We ran GFN1-xTB (tight binding) on rock-salt AgCl in Fm-3m (+3.38% shear strain between [110] and [001]) and found that its energy relative to the unstrained cell is 0.197 meV/atom and its shear stress is 0.086 GPa.
When trigonal TiW2 in P-3m1 is calculated with rev-vdW-DF2, the computed band gap is 0.00 eV.
When L21 NbRu2Al is calculated with DFT (LDA) (remark: without LO-TO splitting), the top optical phonon is 314 cm-1.
When BiCuSeO in P4/nmm (at 4 GPa) is calculated with DFT (PBE), the lattice constant a is 3.913 Å, the lattice constant c is 8.863 Å, the density is 8.992 g/cm³, the mean distance to the nearest neighbour is 2.416 Å, the shortest distance from Cu to its first shell of neighbours is 2.499 Å and the longest distance from Cu to its first shell of neighbours is 2.767 Å. Experiment gives BiCuSeO (P4/nmm) at ambient pressure a density of 8.9 g/cm³ (298 K, theoretical density from cell). Experiment gives BiCuSeO (P4/nmm) at ambient pressure a = 3.93, c = 8.932 Å (293 K, neutron powder diffraction).
When monoclinic RuIrCo2 in C2/m (-1.6% axial strain in the [010] direction) is calculated with DFT (PBE) (remark: doubtful), the net moment is 0.61 μB/atom.
We ran DFT (LDA) on tetragonal TiSnS4 in I-4 (+3% [001] uniaxial strain, lateral dimensions fixed) (remark: doubtful) and found that its static permittivity is 13.5.
We ran PET-OMAD-S (machine-learned potential) on monoclinic CsYAl8 in C2/m (remark: without LO-TO splitting) and found that its top optical phonon is 367 cm-1.
We ran PBE+U on orthorhombic MgNi11O16 in C222 and found that its energy of formation is -1.15 eV/atom.
We ran HSE06@PBE on sphalerite (zinc monosulfide) (ε_biax = +2% in the (001) plane) and found that its computed smallest direct gap is 3.217 eV. When unstrained ZnS (zincblende, F-43m) is measured, the band gap is 3.68 eV (300 K).
We ran SevenNet-l3i5 (machine-learned potential) on trigonal MgCdZnO3 in P3m1 and found that its volume is 11.1 Å³/atom.
When orthorhombic Ga2B2N3As in Pmm2 (pressure: 6 GPa) is calculated with DFT (LDA), the volume is 11.9 Å³/atom.
When rhombohedral Pt2Ru2GeSi in R3m is calculated with DFT (PBEsol), the volume is 15.3 Å³/atom.
When a two-dimensional crystal of PdTaNbTe6 is calculated with DFT (LDA), the density of states within about 0.2 eV of the Fermi level is 0.265 states/eV per atom.
When monoclinic ordered SnS0.25Se0.75 in Pm is calculated with rev-vdW-DF2, the mean distance from the Sn site to its 3 nearest neighbours is 2.779 Å.
When rhombohedral ordered In1.5Al0.5O3 in R32 (R3 atomic arrangement with 38% mixed pairs) is calculated with MACE-MPA-0 (machine-learned potential), the shear modulus (Hill average) is 73.45 GPa, the Young's modulus (Hill average) is 192.6 GPa, the highest zone-centre vibration of the computed cell is 621.0 cm⁻¹, the energy relative to the R3 order with 50% unlike pairs is 1.098 meV/atom, the Poisson's ratio (Hill average) is 0.311 and the longitudinal speed of sound in a polycrystal is 6.431 km/s.
When HfTiO4 in Pc (-1.5% uniaxial strain along [001]) is calculated with DFT (PBEsol), the volume is 10.5 Å³/atom.
We ran WC on L1₁-ordered PtCu (pressure: 12 GPa) and found that its volume is 12.9 Å³/atom.
We ran vdW-DF2 on trigonal TiSi2C3 in P3m1 (remark: doubtful: it includes the strain energy of another functional's geometry) and found that its energy of formation is 0.39 eV/atom.
We ran DFT (PBE) on orthorhombic Mn3CuAu2Sn2 in Amm2 (-1% axial strain in the [100] direction) and found that its net moment is 1.26 μB/atom.
We ran PET-MAD-S 1.6 (machine-learned potential) on Os2Al3 in I4/mmm and found that its volume is 13.7 Å³/atom.
We ran DFT (LDA) on cubic BaSrZrSnO6 in F-43m (+2% biaxial strain in (001), no Poisson relaxation) and found that its mean distance to the nearest neighbour is 2.226 Å, its shortest distance from Sn to its first shell of neighbours is 2.029 Å and its longest distance from Sn to its first shell of neighbours is 2.074 Å.
When SrSbSe2F in P4/nmm (+2.4% biaxial strain in the (001) plane) is calculated with SevenNet-l3i5+D3(BJ) (machine-learned potential), the volume is 24.3 Å³/atom.
When ZrSi5N8 in Pm is calculated with HSE06@PBE, the computed smallest direct gap is 4.208 eV.
We ran DFT (r2SCAN) on NaCl-type stannous telluride and found that its longitudinal speed of sound in a polycrystal is 3.640 km/s, its transverse speed of sound in a polycrystal is 2.178 km/s and its elastic Debye temperature is 225.1 K. In the lab, it shows a longitudinal speed of sound of 3.23 km/s (298 K), a transverse speed of sound of 1838 m/s and a Debye temperature of 175 K (cubic NaCl, calorimetric, three-dimensional Debye fit, 50 K to room temperature).
When trigonal In2AlPSb2 in P3m1 is calculated with PET-OMAD-S (machine-learned potential) (remark: without LO-TO splitting), the top optical phonon is 317 cm-1.
We ran DFT (PBE) on orthorhombic ordered Ta0.5Nb0.5 in Cmmm (remark: without LO-TO splitting) and found that its top optical phonon is 162 cm-1.
When trigonal SnSeTe in P3m1 (-2.25% [1-100] uniaxial strain, lateral dimensions fixed) is calculated with DFT (LDA), the density of states within about 0.2 eV of the Fermi level is 0.469 states/eV per atom, the mean Fermi velocity is 7.238 10⁵ m/s, the energy relative to the unstrained cell is 4.011 meV/atom and the uniaxial stress, positive in tension is -2.202 GPa.
When Sr2CaMoO6 in Fm-3m (at 3 GPa) is calculated with DFT (PBE) (remark: without LO-TO splitting), the top optical phonon is 840 cm-1.
When trigonal ordered Sc0.5In0.5N in P-3m1 (-2.4% axial strain in the [0001] direction) is calculated with DFT (PBE), the lattice constant a is 3.284 Å, the lattice constant c is 15.55 Å, the density is 6.441 g/cm³, the mean distance to the nearest neighbour is 2.287 Å, the shortest distance from N to its first shell of neighbours is 2.250 Å and the longest distance from N to its first shell of neighbours is 2.327 Å.
We ran DFT (PBEsol) on tetragonal MgLa2O4 in I4/mmm (ε_biax = -0.8% in the (001) plane) (remark: doubtful) and found that its hole mass (harmonic mean over directions) is 1.716 m_e.
When a two-dimensional crystal of PtS2 (platinum disulphide) is calculated with WC, the computed smallest direct gap is 1.908 eV.
We ran DFT (PBE) on monoclinic Hf4CN in P2/c and found that its energy of formation is -0.96 eV/atom.